First-principles data

| Formula | Space group | experimental value | Functional | Result |
|---|---|---|---|---|
| InAlP2 | P-4m2 | - | Boltzmann equation in the hybrid HSE06 | ratio of coherences' conductivity κC to total lattice thermal conductivity at 300 K (Boltzmann equation, HSE06) 0.15 %; κL anisotropy (max/min) at 300 K from the HSE06 phonon BTE 1.45; lattice thermal conductivity along the least conductive direction at 300 K (BTE, HSE06) 30.33 W m⁻¹ K⁻¹; average phonon linewidth-to-frequency ratio at 300 K from the Boltzmann transport equation with HSE06 0.54 %; orientation-averaged phonon thermal conductivity at 300 K calculated with the HSE06 hybrid functional 39.5 W m⁻¹ K⁻¹ |
| Ga5As3Se3 | Pmm2 | - | Boltzmann equation in the hybrid HSE06 | ratio of coherences' conductivity κC to total lattice thermal conductivity at 300 K (Boltzmann equation, HSE06) 1.00 %; κL anisotropy (max/min) at 300 K from the HSE06 phonon BTE 2.39; lattice thermal conductivity along the least conductive direction at 300 K (BTE, HSE06) 6.03 W m⁻¹ K⁻¹; average phonon linewidth-to-frequency ratio at 300 K from the Boltzmann transport equation with HSE06 0.70 %; average κL at 300 K (HSE06, BTE) 9.78 W m⁻¹ K⁻¹; isotropically averaged κph for 20 nm grains at 300 K at the HSE06 level 2.64 W m⁻¹ K⁻¹ |
| CaSc2O4 | Pmmn | - | Boltzmann equation in the hybrid HSE06 | ratio of coherences' conductivity κC to total lattice thermal conductivity at 300 K (Boltzmann equation, HSE06) 12.44 %; κL anisotropy (max/min) at 300 K from the HSE06 phonon BTE 1.79; lattice thermal conductivity along the least conductive direction at 300 K (BTE, HSE06) 4.15 W m⁻¹ K⁻¹; HSE06 average phonon linewidth-to-frequency ratio at 300 K 2.1 %; orientation-averaged phonon thermal conductivity at 300 K calculated with the HSE06 hybrid functional 6.22 W m⁻¹ K⁻¹ |
| double perovskite LiLa2TaO6 | - | - | Boltzmann equation in the hybrid HSE06 | ratio of coherences' conductivity κC to total lattice thermal conductivity at 300 K (Boltzmann equation, HSE06) 29.75 %; κL,max/κL,min (HSE06, 300 K) 1.31; HSE06 lattice thermal conductivity along the least conductive direction at 300 K 1.52 W m⁻¹ K⁻¹; HSE06 average phonon linewidth-to-frequency ratio at 300 K 6.5 %; average κL at 300 K (HSE06, BTE) 1.78 W m⁻¹ K⁻¹ |
| K2NiF4-type Sr2TiO4 | - | Sr2TiO4 (I4/mmm): thermal conductivity 2.9 W/(m K) (film, 200 nm, along c, 295 K, time-domain thermoreflectance) | Boltzmann equation in the hybrid HSE06 | ratio of coherences' conductivity κC to total lattice thermal conductivity at 300 K (Boltzmann equation, HSE06) 9.16 %; κL anisotropy (max/min) at 300 K from the HSE06 phonon BTE 1.34; HSE06 lattice thermal conductivity along the least conductive direction at 300 K 4.67 W m⁻¹ K⁻¹; average phonon linewidth-to-frequency ratio at 300 K from the Boltzmann transport equation with HSE06 3.89 %; average κL at 300 K (HSE06, BTE) 5.73 W m⁻¹ K⁻¹ |
| Ag2CdSnTe3S | Cm | - | Boltzmann equation in the hybrid HSE06 | ratio of coherences' conductivity κC to total lattice thermal conductivity at 300 K (Boltzmann equation, HSE06) 6.30 %; κL anisotropy (max/min) at 300 K from the HSE06 phonon BTE 1.21; lattice thermal conductivity along the least conductive direction at 300 K (BTE, HSE06) 1.11 W m⁻¹ K⁻¹; average phonon linewidth-to-frequency ratio at 300 K from the Boltzmann transport equation with HSE06 5.36 %; orientation-averaged phonon thermal conductivity at 300 K calculated with the HSE06 hybrid functional 1.2 W m⁻¹ K⁻¹ |
| Y2TiO5 | Pnma | - | Boltzmann equation in the hybrid HSE06 | ratio of coherences' conductivity κC to total lattice thermal conductivity at 300 K (Boltzmann equation, HSE06) 29.66 %; κL anisotropy (max/min) at 300 K from the HSE06 phonon BTE 1.78; lattice thermal conductivity along the least conductive direction at 300 K (BTE, HSE06) 2.15 W m⁻¹ K⁻¹; average phonon linewidth-to-frequency ratio at 300 K from the Boltzmann transport equation with HSE06 5.40 %; orientation-averaged phonon thermal conductivity at 300 K calculated with the HSE06 hybrid functional 2.96 W m⁻¹ K⁻¹ |
| ZnAl2Se2S2 | C2 | - | Boltzmann equation in the hybrid HSE06 | ratio of coherences' conductivity κC to total lattice thermal conductivity at 300 K (Boltzmann equation, HSE06) 0.52 %; κL anisotropy (max/min) at 300 K from the HSE06 phonon BTE 1.34; lattice thermal conductivity along the least conductive direction at 300 K (BTE, HSE06) 9.08 W m⁻¹ K⁻¹; average phonon linewidth-to-frequency ratio at 300 K from the Boltzmann transport equation with HSE06 0.88 %; average κL at 300 K (HSE06, BTE) 10.64 W m⁻¹ K⁻¹; isotropically averaged κph for 20 nm grains at 300 K at the HSE06 level 2.13 W m⁻¹ K⁻¹ |
| ScIn3S6 | R3 | - | Boltzmann equation in the hybrid HSE06 | ratio of coherences' conductivity κC to total lattice thermal conductivity at 300 K (Boltzmann equation, HSE06) 10.00 %; κL anisotropy (max/min) at 300 K from the HSE06 phonon BTE 1.19; HSE06 lattice thermal conductivity along the least conductive direction at 300 K 2.42 W m⁻¹ K⁻¹; average phonon linewidth-to-frequency ratio at 300 K from the Boltzmann transport equation with HSE06 3.28 %; average κL at 300 K (HSE06, BTE) 2.57 W m⁻¹ K⁻¹ |
| calcium ferrite-type CaAl2O4 | Pnma | - | Boltzmann equation in the hybrid HSE06 | ratio of coherences' conductivity κC to total lattice thermal conductivity at 300 K (Boltzmann equation, HSE06) 5.86 %; κL anisotropy (max/min) at 300 K from the HSE06 phonon BTE 2.32; lattice thermal conductivity along the least conductive direction at 300 K (BTE, HSE06) 9.26 W m⁻¹ K⁻¹; HSE06 average phonon linewidth-to-frequency ratio at 300 K 1.1 %; orientation-averaged phonon thermal conductivity at 300 K calculated with the HSE06 hybrid functional 13.6 W m⁻¹ K⁻¹ |
| Ca4Sb2Te | I-42d | - | Boltzmann equation in the hybrid HSE06 | ratio of coherences' conductivity κC to total lattice thermal conductivity at 300 K (Boltzmann equation, HSE06) 13.88 %; κL,max/κL,min (HSE06, 300 K) 1.14; HSE06 lattice thermal conductivity along the least conductive direction at 300 K 1.44 W m⁻¹ K⁻¹; HSE06 average phonon linewidth-to-frequency ratio at 300 K 2.2 %; average κL at 300 K (HSE06, BTE) 1.51 W m⁻¹ K⁻¹ |
| LaMoO4 | C2/c | - | Boltzmann equation in the hybrid HSE06 | ratio of coherences' conductivity κC to total lattice thermal conductivity at 300 K (Boltzmann equation, HSE06) 18.66 %; average phonon linewidth-to-frequency ratio at 300 K from the Boltzmann transport equation with HSE06 4.65 % |
| TiSiO4 | Cmmm | - | Boltzmann equation in the hybrid HSE06 | ratio of coherences' conductivity κC to total lattice thermal conductivity at 300 K (Boltzmann equation, HSE06) 2.01 %; κL,max/κL,min (HSE06, 300 K) 1.83; HSE06 lattice thermal conductivity along the least conductive direction at 300 K 19.44 W m⁻¹ K⁻¹; HSE06 average phonon linewidth-to-frequency ratio at 300 K 1.9 %; average κL at 300 K (HSE06, BTE) 26.05 W m⁻¹ K⁻¹ |
| Cs2HgSe2 | I4/mmm | - | Boltzmann equation in the hybrid HSE06 | ratio of coherences' conductivity κC to total lattice thermal conductivity at 300 K (Boltzmann equation, HSE06) 9.63 %; κL anisotropy (max/min) at 300 K from the HSE06 phonon BTE 1.10; lattice thermal conductivity along the least conductive direction at 300 K (BTE, HSE06) 0.61 W m⁻¹ K⁻¹; average phonon linewidth-to-frequency ratio at 300 K from the Boltzmann transport equation with HSE06 6.45 %; orientation-averaged phonon thermal conductivity at 300 K calculated with the HSE06 hybrid functional 0.652 W m⁻¹ K⁻¹ |
| Ga2AlAs3 | I-4m2 | - | Boltzmann equation in the hybrid HSE06 | ratio of coherences' conductivity κC to total lattice thermal conductivity at 300 K (Boltzmann equation, HSE06) 0.20 %; κL anisotropy (max/min) at 300 K from the HSE06 phonon BTE 1.37; lattice thermal conductivity along the least conductive direction at 300 K (BTE, HSE06) 29.38 W m⁻¹ K⁻¹; average phonon linewidth-to-frequency ratio at 300 K from the Boltzmann transport equation with HSE06 0.40 %; orientation-averaged phonon thermal conductivity at 300 K calculated with the HSE06 hybrid functional 36.6 W m⁻¹ K⁻¹ |
| MgVO3 | Cmcm | - | Boltzmann equation in the hybrid HSE06 | ratio of coherences' conductivity κC to total lattice thermal conductivity at 300 K (Boltzmann equation, HSE06) 2.14 %; average phonon linewidth-to-frequency ratio at 300 K from the Boltzmann transport equation with HSE06 1.51 % |